1. Ba3EuH4Cl4 (I4mm): r2SCAN meta-GGA cell volume per atom 22.2 Å³ per atom
2. La$_{3}$BiIn$_{4}$O$_{12}$ (Pm): HSE06 hybrid DFT cell volume per atom 14.0 Å³ per atom
3. Hf$_{4}$Pd$_{2}$AgAu$_{5}$ (I4mm): MACE-MPA-0 (machine-learned potential) cell volume per atom 18.2 Å³ per atom
4. GePtO4 (Cmmm): r2SCAN+rVV10 cell volume per atom 10.0 Å³ per atom
5. MgZnO2 (Pmma): HSE06 hybrid DFT cell volume per atom 9.5 Å³ per atom
6. Mg$_{5}$Zn$_{7}$Ge$_{6}$O$_{24}$ (P1): SevenNet-l3i5 (machine-learned potential) cell volume per atom 13.9 Å³ per atom
7. KC$_{2}$N$_{5}$H$_{4}$O$_{6}$ (P1): rVV10 cell volume per atom 11.3 Å³ per atom
8. Cs2UI2Br4 (I4/mmm): PET-OMat-S (machine-learned potential) cell volume per atom 45.2 Å³ per atom
9. rock-salt InAs (Fm-3m): MS-B86bl cell volume per atom 23.1 Å³ per atom; vs experimental value: InAs (F-43m): volume 27.79 Å³/atom (diffraction)
10. Co$_{2}$Pd$_{2}$Ni$_{5}$ (C2/m): r2SCAN meta-GGA cell volume per atom 11.6 Å³ per atom
11. antifluorite Rb2O (Fm-3m): DFT (PBEsol) cell volume per atom 24.9 Å³ per atom; vs experimental value: volume 25.52 Å³/atom (diffraction)
12. Fe5Co4Ni (P4/m): r2SCAN meta-GGA cell volume per atom 11.5 Å³ per atom